r2SCAN+rVV10 run on RbOH·4H2O in Cmm2 finished: volume = 8.0 Å³/atom
DFT-r2SCAN run on AcBO₃ in Pnma finished: volume = 13.5 Å³/atom
DFT-r2SCAN run on TaRh₆B₃ in P6₃mc finished: volume = 12.0 Å³/atom
DFT-PBE run on RbClO₄ in F-43m finished: volume = 20.1 Å³/atom; vs experiment: volume = 18.65 Å³/atom (diffraction)
DFT-PBE run on W₅Si₃B in P6₃/mcm, non-spin-polarized finished: volume = 13.7 Å³/atom
DFT-r2SCAN run on Ba2Fe2O5 in Pmma finished: volume = 14.6 Å³/atom
DFT-r2SCAN run on YbSb₂O₄Cl in Pnc2 finished: volume = 16.2 Å³/atom
DFT-r2SCAN run on Ca2Al2O5 in Pbam finished: volume = 10.9 Å³/atom
DFT-PBE run on A15 Zr3Sn in Pm-3n finished: volume = 22.4 Å³/atom; vs experiment: volume = 22.31 Å³/atom (diffraction)
DFT-r2SCAN run on Ba2AgNiO4 in Cmmm finished: volume = 16.1 Å³/atom
r2SCANh run on NaCa₂Ta₃O₁₀ in I-4m2 finished: volume = 13.8 Å³/atom
r2SCAN+U run on pyroxene CaMnGe₂O₆ finished: volume = 12.4 Å³/atom
r2SCAN+rVV10 run on KOH·2H2O in Pmm2 finished: volume = 8.5 Å³/atom
DFT-r2SCAN run on Mn5PtSn2 in P-4m2 finished: volume = 16.3 Å³/atom
DFT-r2SCAN run on CeCo3Al6 in Cmcm finished: volume = 15.3 Å³/atom
vdW-DF-cx run on BaPb2I6 in R-3 finished: volume = 44.6 Å³/atom
r2SCAN+rVV10 run on LiNbO3-type MnTiO₃ finished: volume = 10.6 Å³/atom; vs experiment: MnTiO3 (R-3): volume = 10.89 Å³/atom (diffraction)
DFT-r2SCAN run on KCaH₃ in Pnma finished: volume = 17.5 Å³/atom
r2SCAN+U run on Ca₅Fe₃O₈ in F222 finished: volume = 12.4 Å³/atom
DFT-r2SCAN run on Ba₂CuO₂Cl in R-3m finished: volume = 25.0 Å³/atom; vs experiment: volume = 24.99 Å³/atom (diffraction)
r2SCAN+rVV10 run on TiTeI in P6₃mc finished: volume = 29.1 Å³/atom
r2SCAN+U run on Li₈Ni₁₅Sn₄O₂₇ in P1 finished: volume = 9.5 Å³/atom
DFT-r2SCAN run on Ni₁₅Al₄Sb in P4/mmm finished: volume = 11.3 Å³/atom
r2SCAN+rVV10 run on BaHgSnTe₄ in I-4 finished: volume = 37.9 Å³/atom
DFT-PBE run on LiTaO₂ in P6₃/mmc finished: volume = 9.7 Å³/atom
DFT-PBE run on Na₇LiCaAs in P4/nmm, non-spin-polarized finished: volume = 32.3 Å³/atom
r2SCAN+D4 run on Cl2·H2O in P21 finished: volume = 16.5 Å³/atom
DFT-PBE run on Lu₃O₄Br in Cmcm finished: volume = 16.6 Å³/atom
DFT-r2SCAN run on Li₅DyS₄ in R-3m finished: volume = 18.1 Å³/atom
DFT-r2SCAN run on RbTlGeTe4 in I-4 finished: volume = 40.9 Å³/atom
r2SCAN+rVV10 run on RbV₂S₂F in P4/mmm finished: volume = 19.7 Å³/atom
DFT-HSE06 run on PbBr₃ in Fm-3m finished: volume = 45.6 Å³/atom